crystal  space group  system  method  remark  result  measured
In4N2AsSb  Pmm2  -  HSE06  -  bulk modulus B$_0$ 80 GPa  -
Al$_4$CoNb$_2$  Cm  AFM, alternating (110) planes  PBEsol  -  net magnetic moment μ 0.05 μB per atom  -
NaAu3HfTe4  P-43m  -  TPSS  -  harmonic mean of the directional hole effective masses 0.331 m0  -
SnPtHf$_6$  P-3  -  PET-MAD-S 1.6 (machine-learned potential)  -  enthalpy of formation -0.38 eV/atom  -
V$_2$ZnSe$_4$  C2/m  biaxially strained by +0.5% in the (001) plane  BEEF-vdW  -  density of states within about 0.2 eV of the Fermi energy 0.510 states/eV per atom  -
LiH$_2$OCl  Pmma  -  DD-PBE0  -  calculated band-gap energy 8.79 eV  -
Hg4Cu3  I4/mmm  -  PBEsol  -  stiffness matrix element C33 88.79 GPa; stiffness matrix element C44 5.08 GPa; Poisson's ratio (Hill) 0.455; longitudinal wave velocity of the polycrystalline aggregate 2.706 km s⁻¹; S-wave velocity of the polycrystalline material 0.780 km s⁻¹; Θ$_D$ (elastic) 103.3 K  -
Zn$_2$SSe  Cm  +1% strain along [100], no Poisson relaxation  MS2  -  electron effective mass 0.15 m0  -
Mg$_4$HgSSe$_4$  R3m  -  PBEsol  -  harmonic mean of the directional hole effective masses 0.286 m0  -
MnBa$_2$B$_2$O$_6$  C2/m  FM state  PBEsol  doubtful  harmonic mean of the directional hole effective masses 1.881 m0  -
PrNi5  P6/mmm  +0.8% biaxial strain in the (0001) plane  CHGNet 0.3.0 (machine-learned potential)  -  energy difference ΔE with respect to the unstrained lattice 1.033 meV/atom; mean in-plane stress (negative in compression) 1.400 GPa  -
AlIn$_2$N$_3$  P3m1  -  PBEsol  -  electron effective mass 0.07 m0  -
4H-zinc monosulfide  -  -  PBEsol  -  harmonic mean of the directional hole effective masses 0.391 m0  ZnS (phase not stated): hole mass 0.58 m_e (300 K, zincblende and wurtzite not distinguished)
InAlNi$_2$Ta$_2$  P-4m2  -  PBEsol  -  enthalpy of formation -0.19 eV/atom  -
Ni$_4$CaSrF$_{12}$  C2/m  under biaxial strain of +2% in the (001) plane, other dimensions fixed  HSE06  -  net magnetic moment μ 0.44 μB per atom  -
Ir$_6$Ru$_2$Cr  C2/m  -  r²SCAN  -  average volume per atom 13.8 Å^3/atom  -
TlKI$_2$  R-3m  at a pressure of 4 GPa  PBEsol  -  electron effective mass 0.32 m0  -
Co$_2$B (dicobalt boride)  I4/mcm  biaxially strained by +1.2% in the (001) plane  PBEsol  -  unit-cell edge length a 4.960 Å; lattice parameter c 4.121 Å; density ρ 8.429 g/cm³; mean NN distance 2.100 Å; shortest B–neighbor distance in the first coordination shell 2.061 Å; first-shell B bond distance (max.) 2.119 Å  unstrained Co2B (I4/mcm): a = 5.014, c = 4.219 Å (Guinier powder XRD), density 8.1 g/cm³
Cu$_8$CoTi$_7$  Pmm2  -  PBEsol  -  enthalpy of formation -0.11 eV/atom  -
Al$_4$GaBP$_6$  P3m1  -  PBEsol  -  average volume per atom 18.9 Å^3/atom  -
FeSbP  Pmn2$_1$  -  rSCAN  -  density of states within about 0.2 eV of the Fermi energy 0.200 states/eV per atom  -
CoCu$_7$  I4/mmm  -  optB88-vdW  -  net magnetic moment μ 0.00 μB per atom  -
SnCd$_2$GeP$_2$As$_2$  C2  -  Hartree-Fock  -  calculated band-gap energy 6.54 eV  -
Cu$_4$Fe$_3$  R3  biaxially strained by +1.5% in the (10-10) plane  PET-OMat-S (machine-learned potential)  -  energy difference ΔE with respect to the unstrained lattice 3.735 meV/atom; mean in-plane stress (negative in compression) 3.356 GPa  -